Simulation summary

Crystal  Symmetry  Theory  V/N [Å³/atom]  experiment
layered perovskite Ti2La2O7  P2_1  r2SCAN+D4  13  volume = 12.65 Å³/atom (diffraction)